- wurtzite CdSe (P63mc), Cu on Cd's site, in the growth that favours it most, with chemical potentials relative to the elements of -0.31 eV for Cu and -1.39 eV for Cd: r²SCAN+rVV10 with HSE06 band edges (remark: not checked against measurements) formation energy with Fermi level at valence band top (charge -1) 1.53 eV
- amorphous InGaZnO₄ (a-InGaZnO₄), In atom (bonded to 5 O; 3.19 Å from the defect) at an O vacancy holding one H (charge +1; as H on metal; the missing O was bonded to 1 In, 1 Ga and 1 Zn; nearest metals Zn at 2.0 Å, Ga at 2.0 Å, In at 2.5 Å, Ga at 2.7 Å and Ga at 3.1 Å): LAK on r²SCAN geometries (remark: such values missed their lab check, which had only other elements; a learned potential made the glass) quadrupole coupling C_Q of ¹¹⁵In -214 MHz
- a-InGaZnO (In:Ga:Zn = 3:1:2), In atom (bonded to 5 O; 2.85 Å from the defect) at interstitial H (charge +1; as a hydroxyl; nearest metals Zn at 2.3 Å, Zn at 2.3 Å, Zn at 2.5 Å, In at 2.6 Å and In at 2.7 Å): DFT (r2SCAN) (remark: not checked against measurements; a learned potential made the glass; without the cell's charged background, about 0.2 eV higher per unit of positive charge; with the core hole its sign may differ) initial-state In 1s binding-energy shift (relative to its element's mean in the defect-free film) 0.00 eV, initial-state In 1s binding-energy shift (relative to the same atom without the defect) 0.01 eV
- gas-phase reaction Li(Me-amd) + H2O → Li(OH) + HMe-amd, Me-amd: N,N'-dimethylacetamidinato: ωB97M(2)//PBE0-D3(BJ) (remark: not checked against measurements) reaction enthalpy at 298 K 35.0 kJ/mol
- isolated system of one neutral nickel atom and one neutral gallium atom, head-on approach along the lowest potential curve found, at the stated c.m. energy: scalar-relativistic PBE0 (remark: not checked against measurements) distance of closest approach (at 1 eV) 1.721 Å, distance of closest approach (at 3 eV) 1.611 Å, distance of closest approach (at 10 eV) 1.431 Å, distance of closest approach (at 30 eV) 1.227 Å, distance of closest approach (at 100 eV) 0.989 Å, distance of closest approach (at 300 eV) 0.771 Å
- the gas-phase dissociative ionization e⁻ + Y(EtCp)3 → Y(EtCp)2⁺ (rearranged) + EtCp + 2 e⁻: PBE0-D3(BJ)//ωB97X-D3(BJ) (remark: not checked against measurements) thermochemical threshold energy at 0 K 8.15 eV
- a-Si₃N₄ with 4.3 NH₂/nm² and 4.3 NH/nm², reaction N-H* + MoCp2H2 → N-MoH2(C5H5)* + CpH (MoCp2H2 = bis(cyclopentadienyl)dihydridomolybdenum) at a full inhibitor layer of acetylacetone (enol) (bound by Hacac + NH2* → C5H7O2* + NH3; 3.4 per nm²), less one molecule per cell,, lateral cell area: 1.16 nm²: rev-vdW-DF2//r²SCAN+rVV10 (remark: not checked against measurements; its edge-sharing tetrahedra may be unusually reactive; one patch of a glass that a learned potential made; the slab has a lower form) reaction energy (from the separated reactants to the adsorbed products) 2.44 eV, reaction energy (from the separated reactants to the separated products) 1.97 eV
- ZnEt2 adsorbed on fluorinated α-Al2O3(0001), with 15.3 bridging F per nm², non-dissociative adsorption, θ = 0.73 nm⁻²: RPBE-D3//r²SCAN+rVV10 (remark: not checked against measurements) adsorption energy (negative if bound) -0.44 eV
- gas-phase dissociation Ti(C5Me5)(OMe)2⁻ → Ti(C5Me5)(OMe)⁻ + OCH3: ωB97M-V//ωB97X-D3(BJ) (remark: not checked against measurements; a ground state's spin is unsure; more diffuse functions might bind the anion more; the ion is at best metastable) dissociation energy at 0 K 4.27 eV
- CH₃CCHCCH* → CH₂CCHCCH* + H* on Mo(321): harmonic transition-state theory on optB88-vdW//rev-vdW-DF2 (remark: the same calculation in rev-vdW-DF2 missed its lab check on barriers) log10 of the forward rate constant in s⁻¹ (200 °C) 8.3, log10 of the forward rate constant in s⁻¹ (300 °C) 9.1, log10 of the forward rate constant in s⁻¹ (400 °C) 9.6, log10 of the backward rate constant in s⁻¹ (300 °C, per site at unit coverages) 6.7
- suspended 3-cation-layer-thick TiO₂ membrane cut parallel to the (100) plane of anatase (I41/amd), pristine surface: r²SCAN+rVV10 (remark: not checked against measurements; it may have no barrier to the lower form; only metastable) mean bond length in cation layer 1 (counted from the surface, mean of both faces) 1.878 Å, mean bond length in cation layer 2 (counted from the surface, mean of both faces) 1.922 Å
- rutile TiO2 with 2 Al for Ti and 1 O vacancy in 12 formula units, lowest arrangement found, stress-free, space group Pm, the ideal rutile cell's axes a ≤ b: DFT (LDA) (remark: not checked against measurements; the cell is polar, so this may be a frozen ferroelectric's response; undoped rutile TiO2 comes out much too soft; includes local shifts around the defects) ionic polarization from formal charges 5.0 μC/cm²
- amorphous HfO₂ surface bearing 6.7 OH groups per nm², tetrakis(dimethylamido)hafnium adsorbed on a full inhibitor layer of methoxytrimethylsilane (bound by SiMe3(OMe) + H* → SiC3H9* + CH4O; 2.5 per nm²), less one molecule per cell,, lateral cell area: 1.19 nm²: transition-state theory on rev-vdW-DF2//r²SCAN+rVV10 (remark: not checked against measurements; one patch of a glass that a learned potential made; with estimated vibrations) Arrhenius activation energy of molecular desorption (250 °C) 0.72 eV, log10 of the rate constant of molecular desorption in s⁻¹ (150 °C) 10.6, log10 of the rate constant of molecular desorption in s⁻¹ (250 °C) 12.2
- (101) face of low cristobalite (SiO₂) bearing 4.9 F atoms per nm², etch step (*O)SiF3 + H2O(g) → *OH + SiF3(OH)(g) (H2O breaking the last Si-O back bond; once the site has reacted with 2 HF), periodic slab with a lateral area of 1.63 nm²: HSE06-D3(BJ)//r²SCAN+rVV10 with a CCSD(T) cluster correction (remark: not checked against measurements) adsorption energy before reaction (negative if bound) -0.50 eV, reaction energy (from the separated reactants to the separated products) 0.28 eV, reaction energy (from the separated reactants to the adsorbed products, before desorption) -0.32 eV, desorption energy of the gaseous product 0.59 eV
- gas-phase dissociative ionization e⁻ + Si(tBu)F2 → Si(tBu)F⁺ + F + 2 e⁻: PBE0-D3(BJ)//ωB97X-D3(BJ) (remark: not checked against measurements) thermochemical threshold energy at 0 K 13.10 eV
- zinc-blende SiGe (F-43m), Nb on Si's site, an ordered alloy, net spin 1 μB at charge 0 and 2 μB at charge -1: DD-r²SCAN (remark: from an extrapolated curve; such barriers missed their lab check, and real ones can be far lower) classical capture barrier from the configuration-coordinate curves (hole capture at charge -1) 1.17 eV
- rutile modification of TiO₂, (111) layer strained 50% of the way to a lattice match with IrO₂, symmetry C2/m, ideal rutile parent-cell axes, a ≤ b: PBEsol on r²SCAN+rVV10 geometries (remark: not checked against measurements; its symmetry isn't settled) mean Born effective charge of Ti along a 6.24 e, mean Born effective charge of Ti along b 6.24 e, mean Born effective charge of Ti along c 7.55 e, mean Born effective charge of O along a -3.12 e, mean Born effective charge of O along b -3.12 e, mean Born effective charge of O along c -3.77 e
- Os–S bond in gas-phase OsS: CCSD(T)//ωB97X-D3(BJ) (remark: not checked against measurements; includes a large, rough spin-orbit shift) bond dissociation energy at 0 K 3.89 eV
- clean InP(110) surface, reaction Si2H6(g) → SiH3* + SiH3* (dissociative adsorption; SiH3 goes to the In atom and SiH3 to the P atom) at two top atoms that surface each other across a trough (bare In and bare P), periodic cell with a 1.47 nm² cross section: r²SCAN+rVV10 zero-point correction to the activation barrier (from the adsorbed state) 0.00 eV, zero-point correction to the transition-state energy (relative to the separated reactants) 0.02 eV, zero-point correction to the adsorption energy before reaction 0.02 eV, zero-point correction to the reaction energy (from the separated reactants to the product) 0.03 eV
- Mg₂Ru₅B₄ (#55), c < a < b setting: DFT (r2SCAN) lattice constant a 8.356 Å, lattice constant b 9.995 Å, lattice constant c 2.947 Å; vs expt.: a = 8.376, b = 10, c = 2.954 Å (diffraction, on the paper's own axes)
- non-crystalline Si₄O₅N₂, reaction Si-N + NH3 → Si-NH2 + H-N of one molecule with one Si-N bond, at one 1.71 Å bond picked as typical, with the attacked Si bonded to 1 O and 3 N, and the leaving N to 3 Si at angles of 113° and 119° to the bond, at the transition state: r²SCAN+rVV10 (remark: a learned potential made the glass; the attacked bond doesn't fully break) Bader charge of the attacked Si 3.14 e, Bader charge of the leaving N -2.16 e, Bader charge of the molecule's N -1.51 e, Bader charge of the transferred H 0.51 e
- 4H-silicon carbide (#186), As replacing C, 4H phase, 1×10²⁰ cm⁻³ defects on C h sites, charge state +1, without free-carrier scattering, orientationally averaged: r²SCAN + T-matrix and Boltzmann transport (remark: this method missed its lab check on dopants that give free carriers; the defect's scattering is probably a little low) lattice thermal conductivity at 300 K (with only the defect's force-constant change) 327 W/(m K)
- gas-phase dissociative ionization e⁻ + Hf(OMe)4(NHMe2) → Hf(OMe)3(NHMe2)⁺ + OCH3 + 2 e⁻: PBE0-D3(BJ)//ωB97X-D3(BJ) (remark: not checked against measurements) thermochemical threshold energy at 0 K 8.86 eV
- a-InGaZnO (In:Ga:Zn = 1:2:1), Ga atom (neighbours O at 1.82, 1.87, 1.90 and 1.93 Å; nearest metal Zn at 3.20 Å; 2.46 Å from the defect) at interstitial H (charge 0; as H on metal; nearest metals Zn at 1.8 Å, Ga at 2.5 Å, Ga at 2.9 Å, Ga at 3.0 Å and Ga at 3.1 Å): LAK on r²SCAN geometries (remark: a learned potential made the glass; this form is never the stable one in HSE06) net s spin on the atom (in its PAW sphere) -0.003 electrons, net p spin on the atom (in its PAW sphere) -0.005 electrons, net d spin on the atom (in its PAW sphere) 0.000 electrons